{"compound": "NaYbMo2O8", "space_group": "I-4, no. 82", "method": "r²SCAN", "field gradient Vzz (Na) [×10²¹ V/m²]": -0.36, "field gradient's asymmetry (Na)": 0.00, "quadrupole coupling size (Na) [MHz]": 0.909, "highest NQR line (Na) [MHz]": 0.455}
{"compound": "Rb3AgTe2", "space_group": "R-3c, no. 167", "method": "r²SCAN+rVV10", "mean Bader basin volume (Rb) [Å³]": 33.1, "mean Bader basin volume (Ag) [Å³]": 38.8, "mean Bader basin volume (Te) [Å³]": 61.8}
{"compound": "GaSnSe3", "space_group": "Cmc21", "method": "r²SCAN+rVV10", "electrons per atom (filled shells, Ga 4s)": 1.0, "band centre from the Fermi level (filled shells, Ga 4s) [eV]": -7.84, "electrons per atom (filled shells, Ga 4p)": 1.7, "electrons per atom (filled shells, Sn 5s)": 1.6, "band centre from the Fermi level (filled shells, Sn 5s) [eV]": -6.57, "electrons per atom (filled shells, Sn 5p)": 1.9}
{"compound": "Fr3NpF7", "space_group": "Cm, no. 8", "method": "r²SCAN", "net magnetic moment [μB/atom]": 0.00}
{"compound": "RbCe(SO4)2·H2O", "space_group": "P21/c", "method": "r²SCAN+U", "energy above hull [meV/atom]": 0.0, "density [g/cm³]": 3.55}
{"compound": "FeNi", "space_group": "C2/m, no. 12", "lab value": "Fe0.5Ni0.5 (alloy, Fm-3m): saturation moment per atom = 1.69 μB (experimental value quoted from Swartzendruber et al.)", "method": "r²SCAN", "net magnetic moment [μB/atom]": 1.75}
{"compound": "Y3GaSi", "space_group": "Cmmm, no. 65", "method": "r²SCAN", "states at the Fermi level per eV per atom of its element (Y 4d)": 0.47, "states at the Fermi level per eV per atom of its element (Ga 4s)": 0.006, "states at the Fermi level per eV per atom of its element (Ga 4p)": 0.29, "states at the Fermi level per eV per atom of its element (Si 3p)": 0.087}
{"compound": "V2CrPtN", "space_group": "P4/mmm, no. 123", "method": "r²SCAN", "site moments (V) [μB]": -0.97, "site moments (Cr) [μB]": 2.14, "site moments (Pt) [μB]": -0.04, "site moments (N) [μB]": 0.06}
{"compound": "BaHfSi2O7", "space_group": "C2, no. 5", "method": "r²SCAN", "bulk modulus [GPa]": 137}
{"compound": "LiMoO2(PO4)", "space_group": "Pbcn, no. 60", "method": "r²SCAN shifted to the HSE06 gap", "refractive index at 589 nm (along a)": 1.81, "refractive index at 589 nm (along b)": 1.89, "refractive index at 589 nm (along c)": 1.94}
{"compound": "Pd8Ga2S", "space_group": "C2/m, no. 12", "method": "r²SCAN", "electrons per atom (filled shells, S 3p)": 4.3, "band centre from the Fermi level (filled shells, S 3p) [eV]": -6.13}
{"compound": "Sc5Ge2Te2", "space_group": "Cmce, no. 64", "method": "r²SCAN", "net magnetic moment [μB/atom]": 0.23}